{"compound": "PVSe₂Te₂", "space_group": "P2/m", "method": "PBE+D3(BJ)", "density ρ [g/cc]": 6.116, "average nearest-neighbor distance [angstrom]": 2.545, "length of lattice vector a [angstrom]": 5.937, "b-axis length [angstrom]": 3.433, "unit-cell edge length c [angstrom]": 6.602, "lattice parameter β (conventional cell) [degrees]": 92.57}
{"compound": "Sb4Al2N3As3", "space_group": "P3m1", "method": "PBEsol", "density ρ [g/cc]": 5.409, "average nearest-neighbor distance [angstrom]": 2.338, "length of lattice vector a [angstrom]": 3.676, "unit-cell edge length c [angstrom]": 21.18, "average first-shell bond length around the Sb site [angstrom]": 2.550}
{"compound": "NiGe", "space_group": "P2₁3", "method": "PBE", "density ρ [g/cc]": 8.220, "average nearest-neighbor distance [angstrom]": 2.474, "length of lattice vector a [angstrom]": 4.734, "mean distance between the nickel site and the 13 closest atoms [angstrom]": 2.709}
{"compound": "perovskite CsCdF₃", "system": "(001)-plane biaxial strain: +2%", "method": "r2SCAN", "density ρ [g/cc]": 5.409, "average nearest-neighbor distance [angstrom]": 2.438, "min. Cd–1NN distance [angstrom]": 2.215, "maximum first-shell Cd–neighbour separation r_max [angstrom]": 2.289, "relative change in the (001) interplanar spacing [%]": -1.281, "measured": "unstrained CsCdF3 (perovskite (cubic), Pm-3m): density 5.639 g/cm³ (298 K, X-ray)"}
{"compound": "Mn₂Co₂PdNi₃", "space_group": "Pmm2", "method": "PBEsol", "density ρ [g/cc]": 9.410, "average nearest-neighbor distance [angstrom]": 2.456, "length of lattice vector a [angstrom]": 3.571, "b-axis length [angstrom]": 3.575, "unit-cell edge length c [angstrom]": 7.054, "mean distance between the manganese site and the 12 closest atoms [angstrom]": 2.516}
{"compound": "Hf3ZrO8", "space_group": "Pmm2", "method": "PBE", "density ρ [g/cc]": 9.239, "average nearest-neighbor distance [angstrom]": 2.066, "length of lattice vector a [angstrom]": 3.598, "b-axis length [angstrom]": 7.193, "unit-cell edge length c [angstrom]": 5.241, "mean distance between the zirconium site and the 4 closest atoms [angstrom]": 2.077}
{"compound": "Pb₃Hg₃Zn₂Se₈", "space_group": "Cmm2", "method": "PBEsol", "density ρ [g/cc]": 6.789, "average nearest-neighbor distance [angstrom]": 2.590, "length of lattice vector a [angstrom]": 8.754, "b-axis length [angstrom]": 8.782, "unit-cell edge length c [angstrom]": 12.64, "mean distance between the lead site and the 4 closest atoms [angstrom]": 2.917}
{"compound": "LaLi₂AlO₄", "space_group": "C2/m", "system": "10 GPa", "method": "PBEsol", "density ρ [g/cc]": 4.634, "average nearest-neighbor distance [angstrom]": 1.893, "mean distance between the lithium site and the 2 closest atoms [angstrom]": 1.838}
{"compound": "TlGaTe₂", "space_group": "I4/mcm", "method": "r2SCAN", "density ρ [g/cc]": 6.920, "average nearest-neighbor distance [angstrom]": 2.853, "length of lattice vector a [angstrom]": 8.590, "unit-cell edge length c [angstrom]": 6.886, "mean distance between the gallium site and the 4 closest atoms [angstrom]": 2.656, "measured": "a = 8.43, c = 6.858 Å (TlSe type, 298 K, X-ray powder diffraction)"}
{"compound": "CsFeMo₂O₈", "space_group": "P3̄m1", "method": "r2SCAN", "density ρ [g/cc]": 3.730, "average nearest-neighbor distance [angstrom]": 1.903, "length of lattice vector a [angstrom]": 5.720, "unit-cell edge length c [angstrom]": 7.992, "mean distance between the iron site and the 6 closest atoms [angstrom]": 1.986, "measured": "a = 5.605, c = 8.012 Å (single crystal, single-crystal X-ray diffraction)"}
{"compound": "BaPbTiSnO6", "space_group": "I-4", "method": "PBEsol", "density ρ [g/cc]": 7.747, "average nearest-neighbor distance [angstrom]": 2.128, "length of lattice vector a [angstrom]": 5.679, "unit-cell edge length c [angstrom]": 8.069, "mean distance between the lead site and the 12 closest atoms [angstrom]": 2.845}
{"compound": "BaZn₂P₂", "space_group": "P3̄m1", "method": "PBEsol", "density ρ [g/cc]": 5.130, "average nearest-neighbor distance [angstrom]": 2.597, "length of lattice vector a [angstrom]": 4.099, "unit-cell edge length c [angstrom]": 7.340, "mean distance between the zinc site and the 4 closest atoms [angstrom]": 2.464}
{"compound": "MnP-type IrSi", "space_group": "Pnma", "method": "PBEsol", "density ρ [g/cc]": 13.04, "average nearest-neighbor distance [angstrom]": 2.412, "length of lattice vector a [angstrom]": 5.540, "b-axis length [angstrom]": 3.221, "unit-cell edge length c [angstrom]": 6.287, "mean distance between the iridium site and the 10 closest atoms [angstrom]": 2.651, "measured": "density 13.067 g/cm³ (MnP type, X-ray density), a = 5.546 Å (powder, on the paper's own axes)"}
{"compound": "CuAl", "space_group": "Pm3̄m", "method": "PBEsol", "density ρ [g/cc]": 5.793, "average nearest-neighbor distance [angstrom]": 2.564, "length of lattice vector a [angstrom]": 2.960, "mean distance between the copper site and the 8 closest atoms [angstrom]": 2.564, "measured": "CuAl (body-centered orthorhombic): density 5.13 g/cm³"}
{"compound": "GdB₆", "space_group": "Pm3̄m", "method": "PBEsol", "density ρ [g/cc]": 5.394, "average nearest-neighbor distance [angstrom]": 1.824, "length of lattice vector a [angstrom]": 4.089, "mean distance between the gadolinium site and the 24 closest atoms [angstrom]": 3.004, "measured": "density 5.31 g/cm³ (nominal MB6, borothermal reduction, pycnometry), a = 4.13 Å (CaB6 type (D21))"}
{"compound": "HfTaNb₂N₄", "space_group": "P3m1", "method": "r2SCAN", "density ρ [g/cc]": 11.29, "average nearest-neighbor distance [angstrom]": 2.230, "length of lattice vector a [angstrom]": 2.975, "unit-cell edge length c [angstrom]": 11.53, "mean distance between the hafnium site and the 6 closest atoms [angstrom]": 2.277}
{"compound": "CaAl₂ZrO₆", "space_group": "P4/mmm", "method": "r2SCAN", "density ρ [g/cc]": 4.804, "average nearest-neighbor distance [angstrom]": 1.967, "length of lattice vector a [angstrom]": 3.642, "unit-cell edge length c [angstrom]": 7.331, "mean distance between the calcium site and the 12 closest atoms [angstrom]": 2.679}
{"compound": "KNa₂AgO₂", "space_group": "I4mm", "method": "PBEsol", "density ρ [g/cc]": 3.417, "average nearest-neighbor distance [angstrom]": 2.197, "length of lattice vector a [angstrom]": 4.366, "unit-cell edge length c [angstrom]": 11.47, "mean distance between the silver site and the 2 closest atoms [angstrom]": 2.000}
{"compound": "NiCrO₄", "space_group": "Pnma", "method": "PBEsol", "density ρ [g/cc]": 4.313, "average nearest-neighbor distance [angstrom]": 1.697, "length of lattice vector a [angstrom]": 9.947, "b-axis length [angstrom]": 5.740, "unit-cell edge length c [angstrom]": 4.711, "mean distance between the nickel site and the 6 closest atoms [angstrom]": 2.009}
{"compound": "Pb3ZrSn2O9", "space_group": "Pmm2", "method": "PBE", "density ρ [g/cc]": 8.346, "average nearest-neighbor distance [angstrom]": 2.154, "length of lattice vector a [angstrom]": 4.151, "b-axis length [angstrom]": 12.40, "unit-cell edge length c [angstrom]": 4.231, "mean distance between the tin site and the 5 closest atoms [angstrom]": 2.071}
{"compound": "TiTaCr2C2", "space_group": "P4mm", "method": "PBEsol", "density ρ [g/cc]": 8.998, "average nearest-neighbor distance [angstrom]": 2.000, "length of lattice vector a [angstrom]": 3.058, "unit-cell edge length c [angstrom]": 7.040, "mean distance between the tantalum site and the 5 closest atoms [angstrom]": 2.159}
{"compound": "GaAlBi2", "space_group": "R3m", "method": "PBEsol", "density ρ [g/cc]": 6.692, "average nearest-neighbor distance [angstrom]": 2.745, "length of lattice vector a [angstrom]": 4.488, "unit-cell edge length c [angstrom]": 21.97, "mean distance between the bismuth site and the 4 closest atoms [angstrom]": 2.747}
{"compound": "HfVO₄", "space_group": "Cmmm", "method": "PBE", "density ρ [g/cc]": 7.134, "average nearest-neighbor distance [angstrom]": 1.971, "length of lattice vector a [angstrom]": 6.574, "b-axis length [angstrom]": 6.658, "unit-cell edge length c [angstrom]": 3.121, "mean distance between the hafnium site and the 6 closest atoms [angstrom]": 2.080}
{"compound": "BePr3PS4", "space_group": "P-43m", "method": "PBEsol", "density ρ [g/cc]": 4.636, "average nearest-neighbor distance [angstrom]": 2.411, "length of lattice vector a [angstrom]": 5.960, "average first-shell bond length around the S site [angstrom]": 2.069}